Calculated properties

Compound & Space group & System & lab value & Theory & Remark & Calculated band gap [eV] \\
\hline
MgLaSn & P4/nmm, No. 129 & - & - & hybrid DFT (HSE06) & - & 0.0 \\
Na3Ba3AsSb2 & P-62m & (10-10) surface, 21.6 Å film & - & optB86b-vdW & - & 0.4 \\
InAl2As3 & Cc, No. 9 & - & - & DFT (r2SCAN) & - & 1.7 \\
ordered Mg0.25Zn0.75Se0.75Te0.25(11-20) surface & P3m1, No. 156 & 6.2 Å thick layer & - & HISS & - & 3.3 \\
Ba6Al3InO12 & Amm2 & - & - & r²SCANh & - & 2.4 \\
Co3Ni2Ag3 & Cmmm & - & - & DFT (r2SCAN) & - & 0.0 \\
La3Al2Sn2 & Immm & (010) surface, 11.4 Å film & - & hybrid DFT (HSE06) & - & 0.0 \\
Ni3Ge(100) surface & I4/mmm, No. 139 & 9.0 Å thick layer & - & HISS & - & 0.0 \\
LaSeO3F & P-1 & (010) surface, 13.4 Å film & - & DFT (PBEsol) & - & 4.0 \\
Mg2Si & Fm-3m & - & band gap 0.77 eV (cubic) & rSCAN & - & 0.4 \\
ordered Al0.25Ga0.75P0.5As0.5 & I4/mmm, No. 139 & - & - & WC & - & 0.0 \\
TaAu5(10-10) surface & P-62m, No. 189 & 12.8 Å thick layer & - & hybrid DFT (HSE06) & - & 0.0 \\
AgAuB2O4 & C2, No. 5 & - & - & HSE06+D3 & - & 3.6 \\
Ca3Al2O6(101) surface & I4/mmm, No. 139 & 10.8 Å thick layer & - & DFT-LDA & - & 2.7 \\
B4PAs2Sb(11-20) surface & R3m, No. 160 & 8.5 Å thick layer & - & hybrid DFT (HSE06) & - & 1.0 \\
URe3O12 & Im-3m, No. 229 & - & - & DFT (PBEsol) & - & 0.0 \\
AgCu2Al2(100) surface & P4/mbm, No. 127 & 3.6 Å thick layer & - & DFT-LDA & - & 0.0 \\
Li2ZrO3 & Cmmm & (100) surface, 8.4 Å film & bulk Li2ZrO3 (C2/c): smallest direct gap 5.5 eV (powder, UV-vis diffuse reflectance) & DFT (PBEsol) & - & 4.3 \\
ordered Mo1.5W0.5S3 & Pm, No. 6 & - & - & GFN1-xTB (tight binding) & doubtful: it relaxed to a cell whose proportions differ from the given one's by over 8% & 0.0 \\
Rh3Pd & I4/mmm & - & - & r²SCAN+rVV10 & - & 0.0 \\
Ca4IrCu(001) surface & C2/c, No. 15 & 5.3 Å thick layer & - & DFT (PBEsol) & - & 0.0 \\
PtAu5Ag4 & P4/mmm, No. 123 & - & - & DFT-LDA & - & 0.0 \\
MgCoGa2 & - & (010) slab, thickness: approx. 7 Å, indexing: ordered cell, substitution: In for outermost Ga & - & hybrid DFT (HSE06) & - & 0.0 \\
WPd4 & I4/m, No. 87 & - & - & hybrid DFT (HSE06) & - & 0.0 \\
Sr6RhGa2(10-10) surface & P-62m, No. 189 & 7.6 Å thick layer & - & hybrid DFT (HSE06) & - & 0.0 \\
ZrTaC2(001) surface & P4/nmm, No. 129 & 9.1 Å thick layer & - & HISS & - & 0.0 \\
RhPd4 & R-3m & - & - & hybrid DFT (HSE06) & - & 0.0 \\
BeZn4S3Te2 & R3m & (11-20) surface, 7.9 Å film & - & DFT-LDA & - & 1.8 \\
K2CuVS4 & Fddd, No. 70 & - & - & HSEsol & - & 2.3 \\
K2CaBr4(100) surface & C2/m, No. 12 & 18.3 Å thick layer & - & r²SCAN+D3(BJ)-ATM & - & 5.0 \\
SrYAgIn & I-4m2, No. 119 & - & - & hybrid DFT (HSE06) & - & 0.0 \\
RhCu4Zn5 & P4/mmm, No. 123 & - & - & OFR2 & - & 0.0 \\